Ta2CoAl3 in R-3m
functional: r2SCAN+rVV10
V/N: 14 A^3/atom

Cu2MgSbS4 in I-42m
functional: DFT (PBEsol)
V/N: 21 A^3/atom

TaMo5 in Cmmm, -1% biaxial strain in the (001) plane
functional: PET-OMAD-S (machine-learned potential)
V/N: 16 A^3/atom

GaInAg2SSe3 in P1
functional: optPBE-vdW
V/N: 27 A^3/atom

AgSrSi in P63/mmc
functional: WC
V/N: 25 A^3/atom

RuLiF6 in R-3
functional: SevenNet-l3i5 (machine-learned potential)
V/N: 15 A^3/atom

ZnCd3Te3S in Pmm2, under uniaxial strain of -1% in the [001] direction
functional: r2SCAN meta-GGA
V/N: 31 A^3/atom

Zn2RuZr in P4/mmm
functional: r2SCAN meta-GGA
V/N: 16 A^3/atom

La2O3 in Pbcn
functional: HSE06 hybrid DFT
V/N: 17 A^3/atom
experiment: La2O3 (Ia-3): volume 18.62 Å³/atom (diffraction)

cubic InN
functional: optB88-vdW
V/N: 16 A^3/atom
experiment: InN (P63mc): volume 15.39 Å³/atom (diffraction)

InMnAgS3 in P1, +1% isotropic strain within the (001) plane
functional: r2SCAN meta-GGA
V/N: 24 A^3/atom

HfMgO3 in C2/m
functional: DFT (PBEsol)
V/N: 12 A^3/atom

PbSnCd2PAs3 in P1
functional: r2SCAN-L
V/N: 29 A^3/atom

PbFr2Cl4 in I4/mmm
functional: HISS
V/N: 40 A^3/atom

In2AgPS2 in I-4m2
functional: DFT (PBEsol)
V/N: 24 A^3/atom

La3CdO in Pm-3m, under uniaxial strain of -1% in the [110] direction
functional: optB88-vdW
V/N: 26 A^3/atom

PdCs2F6 in P-3m1
functional: DFT-LDA
V/N: 16 A^3/atom
experiment: PdCs2F6 (Fm-3m): volume 20.25 Å³/atom (diffraction)

RbAuF6 in R-3m
functional: PET-MAD-S 1.6 (machine-learned potential)
V/N: 16 A^3/atom

AlGa2InP2As2 in Cm
functional: TM
V/N: 23 A^3/atom

ZnPSe2S in P-1
functional: rVV10
V/N: 23 A^3/atom

Al4PtCo3 in R3
functional: DFT (PBEsol)
V/N: 12 A^3/atom

Pd2ZrSr in P4/mmm, -0.5% isotropic strain within the (001) plane
functional: r2SCAN meta-GGA
remark: doubtful: the k-mesh, or the interpolation on it, may be too coarse
V/N: 22 A^3/atom

Sn2Pb2MgTe5 in Imm2
functional: r2SCAN meta-GGA
V/N: 32 A^3/atom

CN in Pnnm
functional: HSE06 hybrid DFT
V/N: 6 A^3/atom

Hf2TiS6 in R-3
functional: rVV10
V/N: 22 A^3/atom

AlW2Nb3 in P4/mmm
functional: r2SCAN+SOC
V/N: 17 A^3/atom

AgGeP in R3m
functional: PET-OMat-S+D3(BJ) (machine-learned potential)
V/N: 22 A^3/atom

Ti8CO in Fm-3m
functional: mBEEF
V/N: 15 A^3/atom

Mg3N2 in R-3c
functional: r2SCAN meta-GGA
V/N: 12 A^3/atom

WAlScO6 in P-31c
functional: r2SCAN+D3(BJ)-ATM
V/N: 10 A^3/atom

AgCuSi in P-6m2
functional: r2SCAN+D3(BJ)
V/N: 14 A^3/atom

Al5AgNi4 in P4/mmm
functional: r2SCAN meta-GGA
V/N: 13 A^3/atom